First-principles data

Calculations on neutral O at an interstitial site (Oᵢ) in Hf3 Se8 Ta1 (No. 164) (36-atom cell, μ_i = μ_i(pure element)) with HSE06+D3(BJ) (remark: doubtful: it includes the strain energy of another functional's geometry) yield a ΔE_f of -1.50 eV.
With MS2, we obtain for HgTl2PbBr4 (C2/m) (remark: doubtful: it includes the strain energy of another functional's geometry) a ΔH_f of -0.76 eV/atom.
Calculations on the (110) face of Al1 Hf1 N1 Ti2 (No. 63) (8.9 Å slab) with DFT-r2SCAN yield a D(E) averaged from about 0.2 eV below to about 0.2 eV above E_F of 0.840 states/eV per atom.
With DFT-PBEsol, we obtain for C5 Hf1 Ti4 (No. 12) a volume of 10.4 Å³/atom.
Calculations on the (112̄0) face of Al5 As2 P2 Sb1 (No. 160) (8.0 Å slab) with DFT-r2SCAN yield an EA of 4.17 eV.
With DFT-r2SCAN, we obtain for a nanosheet of Bi1 Sc1 Te3 (No. 160) (2 monolayers) (remark: doubtful) an ionization energy of 5.45 eV.
With DFT (LDA), we obtain for the (112̄0) face of Au2 Bi1 Cu2 Sn3 (No. 156) (4.3 Å slab) (remark: doubtful) a D(E) averaged from about 0.2 eV below to about 0.2 eV above E_F of 0.431 states/eV per atom.
Calculations on a Ge substitutional on Si (Ge_Si) (site 2 of 4) in C5 Si4 W1 (No. 156) (1 of 16 replaced) with DFT-r2SCAN yield an energy of substitution of 1.42 eV.
Calculations on a neutral vacant Zn site (Va_Zn) (site 1 of 5) in Hg1 Se6 Zn5 (No. 1) (24-atom cell, μ_i = μ_i(pure element)) with DFT-PBEsol yield a ΔE_f of 3.01 eV.
With DFT-PBEsol, we obtain for RbMnSe2 (I-4m2) a calculated band gap of 0.00 eV.
Calculations on Ca6Zn5Sn (Immm) with r²SCAN+D3(BJ) yield a volume of 24.4 Å³/atom.
Calculations on a nanosheet of Mo4 S4 Se6 W1 with WC (remark: doubtful) yield an EA of 4.19 eV.
Calculations on a neutral vacant B site (Va_B) in Ag2 B1 Pd6 (No. 225) (36-atom cell, μ_i = μ_i(pure element)) with AM05 (remark: doubtful: it includes the strain energy of another functional's geometry) yield a ΔE_f of 1.81 eV.
With DFT-HSE06, we obtain for a neutral Zn-on-Be antisite (site 1 of 3) in Be3CdZn3S7 (R3m) (42-atom cell) a calculated widest DOS gap near the Fermi level E_F of 2.997 eV and a calculated highest occupied to lowest unoccupied eigenvalue gap of 2.997 eV.
Calculations on Al5 Fe4 Ga1 (No. 123) with DFT-PBEsol yield a D(E) averaged from about 0.4 eV below to about 0.4 eV above E_F of 0.831 states/eV per atom, a spin polarisation in the vicinity of the Fermi level of -35.41 % and a largest on-site spin moment of 0.765 μB.
Calculations on Al1 Co3 Fe2 (No. 10) with DFT-r2SCAN yield a net spin moment of 1.67 μB per atom.
Calculations on a neutral Sn antisite on the Se site (Sn_Se) in Ag1 Cu2 Se4 Sn1 (No. 121) (32-atom cell, μ_i = μ_i(pure element)) with DFT-r2SCAN yield a ΔE_f of 1.08 eV.
Calculations on a neutral Al interstitial in HfZr3Al2C2 (P3m1) (32-atom cell, from the pure elements) with DFT-r2SCAN yield a ΔE_f of -0.97 eV.
With DFT-HSE06, we obtain for Hg3 S4 Te2 Zn3 (No. 8) a calculated band gap of 0.94 eV.
Calculations on a Ta substitutional on Ti (Ta_Ti) in cubic TiAl₃ (1 of 8 replaced) with optPBE-vdW (remark: doubtful) yield an energy of substitution of 0.88 eV.
Calculations on a neutral vacant N site (Va_N) in C6 Cs2 Fe1 N6 Ni1 (No. 225) (32-atom cell, μ_i = μ_i(pure element)) with DFT-r2SCAN yield a ΔE_f of 5.28 eV.
Calculations on a (110)-oriented film of Ag3 Al2 Cu1 (approximately 9 Å thick, indexed in the ordered unit cell, with Ir on the outermost Ag sites) with HISS yield a calculated band gap of 0.00 eV.
Calculations on Cd1 O8 Sn1 Zn5 (No. 71) with HSEsol (remark: doubtful: it includes the strain energy of another functional's geometry) yield an excess enthalpy over a mechanical mixture of Fm3̄m Cd₆SnO₈ and Fm3̄m Zn₆SnO₈ of 27.94 meV/atom.
Calculations on neutral C at an interstitial site (Cᵢ) in Ag1 Pt3 (No. 187) (supercell of 36 atoms) with DFT-r2SCAN yield a largest displacement magnitude among host-lattice atoms of 0.091 angstrom.
With r²SCAN+SOC, we obtain for Ti2V2C3N (R-3m) a D(E) averaged from about 0.4 eV below to about 0.4 eV above E_F of 0.432 states/eV per atom.
With PET-OMat-S+D3(BJ) (machine-learned potential), we obtain for Cu2 Se1 Si1 Te2 (No. 36) a volume of 23.6 Å³/atom.
Calculations on V2CrC2 (Cmc21) with PET-OMat-S (machine-learned potential) yield a volume of 9.6 Å³/atom.
Calculations on Ag2 Al2 S1 Te3 (No. 5) with MACE-MPA-0 (machine-learned potential) yield a volume of 29.1 Å³/atom.
With PBEsol+DMFT, we obtain for O substituting for N (next to 2 Ti and 4 Zr) in Zr3TiN4 (C2/m) (25% O) a largest paramagnetic-state d-shell local moment at long times of 0.157 μB and a largest instantaneous d-shell moment m_inst of 1.446 μB.
With DFT-r2SCAN, we obtain for Ca1 Tl3 (No. 221) a volume of 28.1 Å³/atom. Measurements on it find a volume of 27.54 Å³/atom (diffraction).
Calculations on a Cr substitutional on Al (Cr_Al) in Heusler NbRu₂Al (1 of 8 replaced) with r²SCAN+rVV10 yield an energy of substitution of 2.62 eV.
Calculations on the (101) face of Ag1 Pt4 Zn5 (No. 123) (8.4 Å slab) with DFT-PBEsol yield a work function φ of 4.56 eV.